| Crystal | expt. | Method | Average volume per atom [Å³/atom] |
|---|---|---|---|
| Cu | volume 11.83 Å³/atom (diffraction) | vdW-DF3-opt2 | 11.7 |